Simulation summary

Within r2SCAN, LaRhTeO₆ (P-31c) is found to have a theoretical bandgap energy of 2.5 eV.
HgInPSe (R3m) was studied in r²SCAN+rVV10, where its theoretical bandgap energy equals 0.2 eV.
LuScN₂ (R-3m) was studied in PBE0, where its theoretical bandgap energy equals 1.5 eV.
Within HSE06, perrierite-type Sr₄Ti₅Si₄O₂₂ (C2/m) is found to have a theoretical bandgap energy of 3.6 eV.
Within HSE06, Ba2ZnGe2S7 (P-421m) is found to have a theoretical bandgap energy of 2.9 eV.
Ag3MgF6 (P21/c) was studied in HSE06, where its theoretical bandgap energy equals 2.1 eV.
Within HSE06+D3, Y₂MoTe₃O₁₂ (Pnma) is found to have a theoretical bandgap energy of 4.2 eV.
Within DD-r²SCANH with spin-orbit coupling, wurtzite CdS is found to have a theoretical bandgap energy of 2.7 eV. In experiments on it, the band gap is 2.4 eV (bulk).
Bi₂Se₂S (Pnma) was studied in HSE06+D3, where its theoretical bandgap energy equals 1.4 eV.
CuGePS (Pca2₁) was studied in HSE06, where its theoretical bandgap energy equals 1.3 eV.
Hf₈Ge(CN₂)₃N₁₀ (P-3m1) was studied in r²SCANh, where its theoretical bandgap energy equals 2.8 eV.
Within DD-r²SCANH with spin-orbit coupling, MgZn₂Se₃ (Cc) is found to have a theoretical bandgap energy of 3.3 eV.
RbC₄O₄N₃H₂ (P-1) was studied in r2SCAN, where its theoretical bandgap energy equals 1.5 eV.
Bi₂O₂Se (I4/mmm) was studied in G0W0 with spin-orbit coupling, where its theoretical bandgap energy equals 1.0 eV.
Within G0W0@HSE06 with spin-orbit coupling, brownmillerite Ba₂In₂O₅ (start: HSE06) is found to have a theoretical bandgap energy of 3.0 eV. Experiment gives it an optical gap of 2.94 eV (at an unstated temperature, by diffuse reflectance spectroscopy, on a polycrystal).
MgIn₂S₄ (Imma) was studied in DD-RSH-CAM with spin-orbit coupling, where its theoretical bandgap energy equals 2.4 eV.
Within r2SCAN, Pt₃Sb (I4/mmm) is found to have a theoretical bandgap energy of 0.0 eV.
InSnS₃ (P-31m) was studied in G0W0 with spin-orbit coupling, where its theoretical bandgap energy equals 1.2 eV.
CaScPt2 (P4/mmm) was studied in r2SCAN, where its theoretical bandgap energy equals 0.0 eV.
Mn11Si8 (Pnma) was studied in r2SCAN, where its theoretical bandgap energy equals 0.0 eV.
Within HSE06, Ba₃(UO₂)₂(As₂O₇)(AsO₄)₂ (C2/c) is found to have a theoretical bandgap energy of 4.5 eV.
Within r2SCAN, Bi₆TeO₁₂ (R-3) is found to have a theoretical bandgap energy of 2.9 eV.
Within HSE06, MgSiO₃ orthopyroxene is found to have a theoretical bandgap energy of 6.8 eV. When MgSiO3 (Pbca) is measured, the band gap is 8.8 eV (enstatite, 300 K, normal-incidence specular reflectance).
ScTaC (P3m1) was studied in r²SCAN+rVV10, where its theoretical bandgap energy equals 0.0 eV.
Within r2SCAN, Pt5SiSb (P4/mmm) is found to have a theoretical bandgap energy of 0.0 eV.
Mg2ZnTe3 (Cc) was studied in r²SCANh, where its theoretical bandgap energy equals 3.1 eV.
Sc3Zr2N4 (C2/m) was studied in r2SCAN, where its theoretical bandgap energy equals 0.0 eV.
Within HSE06, Ca₄Hf₄O₁₁ (Pm) is found to have a theoretical bandgap energy of 1.5 eV.
Within HSE06, LaNbN₂ (Pnma) is found to have a theoretical bandgap energy of 0.0 eV.
BaSrLuBiO6 (Pc) was studied in DD-r²SCANH with spin-orbit coupling, where its theoretical bandgap energy equals 4.2 eV.
Within HSE06, LBO (LiB₃O₅) is found to have a theoretical bandgap energy of 8.3 eV. Experiment gives LiB3O5 (Pna21) a band gap of 7.78 eV (298 K, direct).
Ca26Mg(O2)27 (I4/mmm) was studied in HSE06, where its theoretical bandgap energy equals 5.1 eV.